Simulation summary

In the lab, BP (F-43m) shows a thermal conductivity of 490 W/(m K) (295 K, time-domain thermoreflectance) and a thermal conductivity of 490 W/(m K). In the lab, BP (zincblende, F-43m) shows a thermal conductivity of 4.6 W/(cm K). With PET-OMat-S (machine-learned potential), we obtain for wurtzite BP (space group P63mc) a mean lattice thermal conductivity at 300 K of 358.3 W/(m K), a lattice thermal conductivity across the c axis at 300 K of 378.6 W/(m K), a lattice thermal conductivity along the c axis at 300 K of 317.7 W/(m K) and a mean lattice thermal conductivity at 300 K with a single isotope of each element of 389.7 W/(m K).
With PET-OMat-S (machine-learned potential), we obtain for trigonal CdZnSSe (space group No. 156) a mean lattice thermal conductivity at 300 K of 9.559 W/(m K), a lattice thermal conductivity across the c axis at 300 K of 10.00 W/(m K), a lattice thermal conductivity along the c axis at 300 K of 8.669 W/(m K) and a mean lattice thermal conductivity at 300 K with a single isotope of each element of 9.950 W/(m K).
With DFT-LDA, we obtain for trigonal HgMg2S3 (space group No. 156) a formation energy of -1.1 eV per atom.
Measurements on Cs2O (R-3m) at ambient pressure find a volume of 33.10 Å³/atom (diffraction). With DFT-LDA, we obtain for anti-CdCl2-type Cs2O (space group R-3m) (at 4.5 GPa) a volume of 25 Å³ per atom.